vdW-DF3-opt2 run on KAs4O6Cl in P6/mmm finished: volume per atom = 17.9 Å^3/atom; vs expt.: volume 17.68 Å³/atom (diffraction)
r²SCAN run on B2 NiIn finished: volume per atom = 15.1 Å^3/atom
r²SCAN run on BaCaZn in P4/nmm finished: E_form = -0.14 eV/atom
r²SCAN run on Rb2Ga2Br5Cl in P1, no. 1 finished: E_form = -1.55 eV/atom